First-principles data

Calculations on Y$_4$CuSb$_4$ (yttrium copper antimonide) (space group Pnma, no. 62) (NSP calculation) with DFT-r2SCAN yield an average volume per atom of 27.4 Å3/atom.
Calculations on AgCu$_2$TaTe$_4$ (silver copper tantalum telluride) (space group P-42m, no. 111) with DFT-r2SCAN yield an average volume per atom of 28.6 Å3/atom.
With DFT-r2SCAN, we obtain for YScSe2 (space group R-3m) an average volume per atom of 22.1 Å3/atom.
Calculations on Al6 O19 P4 (space group C2, no. 5) with PBE0 yield an average volume per atom of 13.1 Å3/atom.
With DFT-r2SCAN, we obtain for Ag10In6P7 (space group P-4m2) an average volume per atom of 22.0 Å3/atom.
With DFT-HSE06, we obtain for B1 O3 Rh1 (space group R-3c, no. 167) an average volume per atom of 8.9 Å3/atom.
Calculations on SeO2 (space group Pna21) with r2SCAN+rVV10 yield an average volume per atom of 14.4 Å3/atom. As measured, SeO2 (P42/mbc) has a volume of 14.75 Å³/atom (286 K, diffraction).
Calculations on zirconium silicon selenide (ZrSiSe) (space group P4/nmm, no. 129) with rev-vdW-DF2 yield an average volume per atom of 18.5 Å3/atom. Experiment gives ZrSiSe (P4/nmm) a volume of 18.30 Å³/atom (diffraction).